Simulation summary

Within GGA-PBEsol, Gd3SbO3 (C2/m) (at 20 GPa) (remark: not the ground state) is found to have a mean atomic volume of 15.8 A^3/atom. Measurements on Gd3SbO3 (C2/m) at ambient pressure find a volume of 19.30 Å³/atom (293 K, diffraction).